| Crystal | Symmetry | System | measured | Method | Remark | Total magnetic moment per atom [μ_B/atom] |
|---|---|---|---|---|---|---|
| BaSrRuNbO6 | F-43m | 1 + 1 superlattice | - | OFR2 | - | 0.10 |
| Fe₂CoPdNi₄ | Pmma | m/n superlattice, m = 2, n = 2 | - | AM05 | - | 1.29 |
| Ti₄Cu₃Ni₃ | Cmmm | m/n superlattice, m = 1, n = 1 | - | hybrid DFT (HSE06) | - | 0.10 |
| Ru₃Co₂Ni | P3m1 | - | - | DFT (r2SCAN) | - | 0.71 |
| Ca2VO3 | P-3m1 | - | - | mTASK | not the ground state | 0.50 |
| MnCo₃Ga₄ | P4/mmm | - | - | DFT (PBEsol) | doubtful: a reported test of magnetic order or of stability may not show what is said of it | 0.30 |
| Fe2PtPdSi2 | P4mm | - | - | WC | - | 0.58 |
| Ba₂RuNbO₆ | Fm3̄m | - | - | OFR2 | - | 0.10 |
| FeCo₂Ni₂Pt | Cm | m/n superlattice, m = 2, n = 2 | - | DFT (PBEsol) | doubtful | 1.26 |
| MnCuCo₄Sn₂ | P4/mmm | m/n superlattice, m = 1, n = 1 | - | DFT (r2SCAN) | doubtful: it relaxed to a cell whose proportions differ from the given one's by over 8% | 0.99 |
| Mn₂Ga₂Se₅ | - | two-dimensional structure, parallel-stacked bilayer, Se on top of Se | - | rVV10 | - | 1.05 |
| Ti₂AgAu | P2/m | m/n superlattice, m = 4, n = 4 | - | v2-sregTM | - | 0.54 |
| Pt₂Co | I4/mmm | - | - | DFT (r2SCAN) | - | 0.93 |
| Ir₄Co₃Ni₃ | Pmmn | m/n superlattice, m = 2, n = 2 | - | DFT (r2SCAN) | doubtful | 0.90 |
| USbSe | P4/nmm | - | saturation moment per atom = 0.56 μB (5 K, spontaneous moment from easy-axis magnetisation) | hybrid DFT (HSE06) | - | 0.94 |
| MnFeNi4GaSi | P4/mmm | 1 + 1 superlattice | - | DFT (LDA) | - | 0.91 |